Computed values

We ran SevenNet-l3i5 (machine-learned potential) on rhombohedral Mg5Ge (space group R32) and found that its formation energy is 0.0 eV per atom.
We ran DFT-r2SCAN on monoclinic InGa2AlSb4 (space group Cm) and found that its hole conductivity effective mass (directional harmonic mean) is 0.083 m_e.
We ran revPBE on the (100) surface of alpha-PbO2-type GeO2 (space group Pbcn) (4.4 Å film) (remark: doubtful: it includes the strain energy of another functional's geometry) and found that its surface energy per unit area is 1.0 J/m2.
When As_Te (site 2 of 2) in monoclinic Cd5S2SeTe2 (space group Cm) (1 out of 6) is calculated with DFT-HSE06 (remark: doubtful), the net μ_spin per cell is 0.000 μB and the largest on-site spin moment is 0.002 μB.
When the (010) monoclinic Al2B2N3P surface (space group Cm) (5.4-Å-thick slab) is calculated with DFT-PBE, the surface energy per unit area is 1.1 J/m2.
Experiment gives bulk BiSbSe2Te (alloy, R-3m) a band gap of 0.26 eV (5 K, onset of infrared transmittance). We ran r2SCAN+D3(BJ) on an atomically thin sheet of rhombohedral BiSbSe2Te (space group R3m) (1 monolayer) and found that its calculated minimum direct band gap is 1.354 eV.
When the (010) surface of HfZr2N3 (space group C2/m) (9.6 Å film) is calculated with DFT-PBEsol, the E_vac − EF is 3.1 eV.
When Ge_Sn (next to 3 S and 3 Se) in trigonal Sn2S3Se (space group P3m1) (1 out of 8) is calculated with MACE-MPA-0+D3(BJ) (machine-learned potential), the substitution energy is 0.8 eV.
We ran DFT-PBEsol on the (110) CsCl-type BeCo surface (14.5-Å-thick slab) and found that its near-Fermi-level density of states (DOS, window half-width ≈ 0.2 eV) is 0.999 states/eV per atom, its degree of spin polarisation around EF is -50.02 % and its largest on-site spin moment is 0.854 μB.
When monoclinic WReS4 (space group C2/m) is calculated with rev-vdW-DF2, the near-Fermi-level density of states (DOS, window half-width ≈ 0.4 eV) is 0.416 states/eV per atom.
When Bi (R-3m) is measured, the work function is 4.32 eV (approximate, photoelectric threshold). We ran DFT-PBEsol on the (0001) elemental bismuth-I surface (15.5-Å-thick slab) and found that its E_vac − EF is 4.1 eV.
When monoclinic Al2InNP2 (space group Pm) is calculated with TPSS (remark: doubtful: the gap is so narrow that the bands may be inverted), the electron effective mass is 0.15 m_e.
We ran DFT-PBE on the (100) tetragonal yttrium nickel borocarbide surface (space group I4/mmm) (3.5-Å-thick slab) and found that its mean nearest-neighbour distance is 1.809 Å, its slab thickness d between the centres of the outermost atoms is 1.935 Å and its minimum interatomic distance is 1.472 Å.
When NiCuAl3 (space group P3m1) is calculated with SevenNet-l3i5 (machine-learned potential), the B0 is 126 GPa.
We ran DFT-PBEsol on the (11-20) surface of TaWC (space group P3m1) (7.7 Å film) and found that its surface energy per unit area is 3.8 J/m2.
When V_Br⁰ in wurtzite lithium bromide (space group P63mc) (36-atom host supercell) is calculated with DFT-r2SCAN, the avg. 1NN radial relaxation around the defect (+ outward, − inward) is -0.156 Å and the largest atomic shift in the host crystal is 0.167 Å.